Simulation summary

At the rev-vdW-DF2 level, gamma-nickel(II) orthosilicate shows a m_spin(Ni) of 1.54 μB. Measurements on Ni2SiO4 (Pnma) find an ordered moment of 2.08 μB (for Ni, 2 K, neutron powder diffraction).

According to DFT (LDA), Nd₃Ni₁₃B₂ in P6/mmm, No. 191 (remark: 4f moments left out) has a m_spin(Ni) of 0.15 μB.

According to revPBE, 6H-B phase of Ba₃NiSb₂O₉ has a m_spin(Ni) of 1.49 μB.

At the DFT-PBE level, pyrite-type nickel disulfide in Pa-3, No. 205 shows a m_spin(Ni) of 0.66 μB. Experiment gives it an ordered moment of 1.17 μB (for Ni).

At the RPBE level, 1T-NiTe2 in P-3m1 shows a m_spin(Ni) of 0.00 μB.

At the B3LYP level, Ni2ZrAl in Fm-3m shows a m_spin(Ni) of 0.00 μB.

At the MS2 level, Li₃NiCoMnO₆ in C2, No. 5 shows a m_spin(Ni) of 1.56 μB and a m_spin(Mn) of 2.39 μB.

According to BLYP, rutile nickel(II) fluoride has a m_spin(Ni) of 1.61 μB. In the lab, it shows an ordered moment of 2 μB (tetragonal, for Ni, 23 K).

According to r²SCAN0, barium nickel tantalate in P-3m1, No. 164 has a m_spin(Ni) of 1.78 μB.

At the BEEF-vdW level, Heusler Ni₂TiGa in Fm-3m, No. 225 shows a m_spin(Ni) of 0.00 μB and a m_spin(Ti) of 0.00 μB.

At the HSEsol level, C16 Zr2Ni in I4/mcm shows a m_spin(Ni) of 0.00 μB.

According to rev-vdW-DF2, trirutile-type nickel tantalate has a m_spin(Ni) of 1.53 μB. Measurements on NiTa2O6 (P42/mnm) find an ordered moment of 1.93 μB (for Ni, at 2 K, by neutron diffraction, on a powder).